crystal & symmetry & case & functional & remark & result & experimental value \\
\hline
Ag2CuSn3Y3 & P-62m, hexagonal & - & SCAN & doubtful: it includes the strain energy of another functional's geometry & formation energy -0.63 eV per atom & - \\
C3H6N8 & P-1 & at 2 GPa & r²SCAN+D3(BJ) & doubtful & hole mass (harmonic mean over directions) 3.221 m_e & - \\
BaIrO6Rh & P-31m, trigonal & - & hybrid DFT (HSE06) & - & largest spin moment on one atom 0.043 μB & - \\
AlFeSi2 & Cmcm, orthorhombic & - & DFT (r2SCAN) & - & volume 12.8 Å³ per atom & - \\
FeNiSe & P-3m1, trigonal & - & r²SCAN+D3(BJ)+SOC & - & density of states within about 0.2 eV of the Fermi level 0.567 states/eV per atom; largest spin moment on one atom 2.947 μB; largest orbital moment on one atom, in size 0.043 μB & - \\
Ba3O3S4Ti2 & P63, hexagonal & - & HSEsol & - & computed band gap 2.08 eV & - \\
GeS2Se2Sn & Cm, monoclinic & +1% biaxial strain in the (100) plane & rev-vdW-DF2 & doubtful & electron effective mass 0.31 electron masses & - \\
CoIr2W & I4/mmm, tetragonal & spins up-down-up-down & DFT-PBEsol & - & magnetic moment 0.00 μB per atom & - \\
Au2La3 & P4/mbm, tetragonal & - & DFT-PBEsol & - & lowest optical phonon at the zone centre (negative if imaginary) 16.77 cm⁻¹ & - \\
Ir7Pt & Fmm2 & -3% uniaxial strain along [001] & DFT (r2SCAN) & - & density of states within about 0.2 eV of the Fermi level 1.190 states/eV per atom; energy relative to the unstrained cell 21.47 meV/atom; uniaxial stress, positive in tension -16.23 GPa & - \\
stannite Ag2ZnSiSe4 & I-42m & -1.5% biaxial strain in the (001) plane & hybrid DFT (HSE06) & - & strain normal to the (001) plane 1.680 % & - \\
PdNi6Au3Sn2 & P-3m1 & - & SOGGA & doubtful: it includes the strain energy of another functional's geometry & formation energy -0.12 eV per atom & - \\
SrCrO4 & Pnma & - & WC & doubtful: it includes the strain energy of another functional's geometry & formation energy -2.39 eV per atom & SrCrO4 (monoclinic, P21/c): formation enthalpy -1435 kJ/mol, or -2.479 eV/atom \\
Ba3V2O8 (barium orthovanadate) & R-3m, rhombohedral & +0.5% uniaxial strain along [1-100] & DFT (r2SCAN) & - & volume 15.9 Å³ per atom & unstrained Ba3V2O8 (R-3m): volume 15.88 Å³/atom (diffraction) \\
CoMoO6Te & P21212, orthorhombic & - & r²SCAN+rVV10 & not the ground state & volume 12.8 Å³ per atom & volume 13.10 Å³/atom (diffraction) \\
Ge3LaPd2RhY2 & Amm2, orthorhombic & - & MACE-MPA-0 (machine-learned potential) & - & formation energy -0.90 eV per atom & - \\